Task: estimate the DFT-PBE result for ordered Mg0.5Cd0.25Zn0.25O (R3m).
Answer: theoretical band gap Eg 1.35 eV

Q: What does DFT-PBEsol give for CoAg2Cu (C2/m)?
A: The theoretical band gap Eg is 0.00 eV.

Task: estimate the DFT-r2SCAN result for PdPtGe2 (Pmn21).
Answer: DOS within ~0.4 eV of EF 0.286 states/eV per atom

Task: estimate the DFT-PBE result for Co2RhAl3 (P-3m1).
Answer: alloy formation enthalpy from the Pm-3m parent compounds CoAl and RhAl 21.21 meV per atom

Q: What does DFT-r2SCAN give for InScY2F12 (I-42m)?
A: The atomic volume is 18.9 Å³ per atom.

Task: estimate the r2SCAN+rVV10 result for a sheet of SnGeSb4Se8 (C2/m) (2 layers).
Answer: theoretical band gap Eg 0.39 eV

Task: estimate the LAK result for Ti2SnO6 (C2) (remark: doubtful: it includes the strain energy of another functional's geometry).
Answer: formation enthalpy -2.69 eV atom⁻¹

Q: What does SevenNet-0 (machine-learned potential) give for cubic GaMn3 (Fm-3m) (remark: not the ground state)?
A: The atomic volume is 12.2 Å³ per atom.

Task: estimate the revPBE+D3(BJ) result for a neutral C interstitial in stishovite (SiO2) (P42/mnm) (24-atom cell, O-rich) (remark: doubtful: it includes the strain energy of another functional's geometry).
Answer: defect formation enthalpy ΔHf 9.30 eV

Q: What does DFT (LDA) give for aluminum at the tin position (Al_Sn) (next to 8 Ag and 4 Zr) in Sn2Ag3Zr3 (P4mm) (25% Al doping)?
A: The DOS within ~0.4 eV of EF is 0.493 states/eV per atom.

Task: estimate the DFT-PBE result for ε-In2S3.
Answer: atomic volume 22.9 Å³ per atom
In the lab, it shows a volume of 21.83 Å³/atom (diffraction).

Task: estimate the DFT-PBE result for a (100)-oriented surface of β-Sn (film thickness 5.9 Å).
Answer: DOS within ~0.2 eV of EF 0.664 states/eV per atom

Q: What does DFT-PBEsol give for a (001)-oriented surface of rock-salt HfN (Fm-3m) (film thickness 9.0 Å)?
A: The surface energy σ is 1.81 J/m².

Task: estimate the WC result for a (110) film of HgSe (about 9 Å thick).
Answer: theoretical band gap Eg 0.56 eV

Task: estimate the DFT-PBE result for molybdenum at the tantalum position (Mo_Ta) in ordered LiTa0.5Nb0.5O3 (R-3) (1 out of 4).
Answer: substitutional energy 3.65 eV

Task: estimate the DFT-PBEsol result for a neutral carbon monovacancy (v_C) (site 5 of 10) in VGaC2 (Cm) (40-atom cell, μi = μi(pure element)) (remark: doubtful).
Answer: defect formation enthalpy ΔHf 1.27 eV